DFT (r2SCAN) run on Na5(HPO4)(PO4) [#31] finished: energy of formation = -2.23 eV per atom
DD-r²SCANH run on TiO2 [Pmmn] finished: calculated band gap = 5.09 eV [measured: TiO2 (phase not stated): band gap = 3.03 eV (0 K, direct)]
hybrid DFT (HSE06) run on Cs2Ge2Se5 [#15] finished: calculated least direct gap = 2.72 eV
DFT-PBEsol run on KMo3S3 [#176] finished: density = 4.82 g/cm³
DFT (r2SCAN) run on Y2ZrO5 [#2] finished: energy of formation = -3.84 eV per atom
r²SCAN+rVV10 run on RbMgBr3 [#194] finished: lowest optical vibration at Γ = 18 cm⁻¹, highest vibration at Γ, with the longitudinal shift = 342 cm⁻¹, mean frequency of the polar vibrations = 42 cm⁻¹
hybrid DFT (HSE06) run on ordered Cs0.5Rb0.5BF4 [#166] finished: calculated band gap = 10.09 eV
a symmetry test for piezoelectricity run on Ba2H3I [#164] finished: size of the longitudinal piezoelectric coefficient d along c = 0.0 pC/N, largest coupling of a longitudinal thickness vibration = 0.0 %, largest longitudinal piezoelectric strain coefficient = 0.0 pC/N, largest longitudinal piezoelectric stress coefficient = 0.00 C/m², largest longitudinal piezoelectric voltage coefficient = 0 mV m/N, hydrostatic piezoelectric coefficient = 0.0 pC/N
DFT (r2SCAN) run on YSc2Te3 [#194] finished: density = 5.81 g/cm³, energy above competing phases = 34 meV/atom, cohesive energy = 4.54 eV/atom, states at Fermi level = 0.69 per eV per atom
r²SCAN+rVV10 run on CsBe2(BO3)F2 [R32] finished: net moment = 0.00 μB per atom
r²SCAN+rVV10 run on TlCu2Se2 [#139] finished: width of the clear window above the lowest plasmon = 0.39 eV, width of the hyperbolic range of photon energy = 0.19 eV, chroma C* = 3, lightness L* = 63, redness a* = -3, yellowness b* = 0.00
DFT (r2SCAN) run on TlClO3 [R3m] finished: highest vibration at Γ, without the longitudinal shift = 929 cm⁻¹, strongest Raman line between 120 and 400 cm⁻¹ = 141 cm⁻¹, scattering efficiency of the strongest Raman line between 120 and 400 cm⁻¹ = 135.7 10⁻⁹ per cm and steradian, scattering efficiency of all the Raman lines between 120 and 400 cm⁻¹, longitudinal ones aside = 135.7 10⁻⁹ per cm and steradian, share of the strongest Raman line between 120 and 400 cm⁻¹ in the spectrum's area = 23 %
DFT (r2SCAN) run on LaYSi4 [P6/mmm] finished: volume = 20.3 Å³ per atom
r²SCAN+rVV10 run on Sr2Mg3CdAs4 [P3m1] finished: energy of formation = -1.07 eV per atom
r²SCAN+rVV10 with independent particles and G0W0's gap, at 1064 nm run on β-tellurium monoiodide finished: birefringence at 1064 nm, if that lies below the direct gap = 0.595, refractive index at 1064 nm, if that lies below the direct gap = 3.61
hybrid DFT (HSE06) run on demicheleite-(I) (bismuth sulfoiodide) [#62] finished: calculated band gap = 2.48 eV [measured: band gap = 1.51 eV (powder, diffuse reflectance)]